{"formula": "HfO2", "sg": "Pmn21", "case": "(010) surface", "xc": "r²SCAN", "surface energy [J/m2]": 1.03}
{"formula": "Ag3Ge5P6", "sg": "I-43m", "case": "gap: HSE06, wavelength: 365, period: 100, width: 30, height: 150", "xc": "an index that was given by hand", "remark": "with an index that was given by hand", "WGP ER (λ = 365 nm) [dB]": 59.2, "WGP transmission T (λ = 365 nm) [%]": 58, "film refractive index at 365 nm": 3.96, "Im(ñ) of the film at 365 nm": 2.38}
{"formula": "Heusler Rh2MnGe", "sg": "Fm-3m", "xc": "phonons alone in PBEsol, with the spins held in order, at 300 K", "electron-phonon resistivity ρe-ph at T = 300 K [uOhm cm]": 23.58, "phonon-limited electron mean free path at 300 K [nm]": 7.9}
{"formula": "LuHf3Be4Ge4", "sg": "Fmm2", "xc": "r²SCAN", "r2SCAN square-wire resistivity ρ (w = 8 nm, T = 300 K) [uOhm cm]": 34.7}
{"formula": "Bi6FeMn5", "sg": "R-3", "xc": "phonons alone in PBEsol, with the spins held in order, at 300 K", "remark": "relaxed again to a volume 10% smaller than its try's", "electron-phonon resistivity ρe-ph at T = 300 K [uOhm cm]": 19.74, "phonon-limited electron mean free path at 300 K [nm]": 9.7}
{"formula": "ThLiSb2", "sg": "Pbcm", "case": "(1 1 0) surface plane", "xc": "r2SCAN+rVV10", "surface energy [J/m2]": 0.86}
{"formula": "Al2TeO6", "sg": "P-31m", "case": "(10-12) surface", "xc": "r²SCAN", "remark": "may be polar", "surface energy [J/m2]": 1.93}
{"formula": "copper(III) oxide", "sg": "Fdd2", "xc": "r2SCAN+U", "heat of formation [eV/atom]": -0.48}
{"formula": "vanadium pentoxide", "sg": "P4/n", "measured": "V2O5 (Pmmn): optical gap 2.31 eV (powder, diffuse reflectance)", "xc": "DD-r2SCANH", "computed band gap [eV]": 3.01}
{"formula": "Li4Ta2O7", "sg": "P-1", "xc": "r²SCAN", "compression modulus [GPa]": 95}
{"formula": "baddeleyite titanium dioxide", "xc": "r2SCAN+rVV10", "total magnetic moment per atom [μB per atom]": 0.00}
{"formula": "Be2TeSe", "sg": "I-42d", "case": "temperature: 300", "xc": "r²SCAN", "lattice contribution to the c-axis thermal conductivity at 300 K from Boltzmann transport theory at the r2SCAN level [W/(m K)]": 43.66}
{"formula": "IrGe", "sg": "Pnma", "xc": "revTPSS", "total magnetic moment per atom [μB per atom]": 0.00}
{"formula": "OsLa3", "sg": "Pnma", "xc": "r²SCAN", "mass per unit volume [g/cm³]": 8.03, "signed distance to the hull of all other phases (positive above) [meV per atom]": 20, "cohesive energy (E_coh) [eV/atom]": 5.13, "total DOS at the Fermi energy [per eV per atom]": 1.12}
{"formula": "InLaSe2", "sg": "Fd-3m", "xc": "r2SCAN+rVV10", "average volume per atom [Å3/atom]": 31.2}
{"formula": "Ni2Ir2Pt", "sg": "I4/mmm", "case": "wavelength: 633, thickness: 10", "xc": "PBEsol", "color coordinate b*": 4, "CIE 1976 a,b chroma": 4, "α_sol (flat surface) [%]": 21, "visible light transmittance of a film 10 nm thick [%]": 14, "hyperbolic window width ΔE [eV]": 0.00, "polarization contrast in reflectance at 633 nm [points]": 1}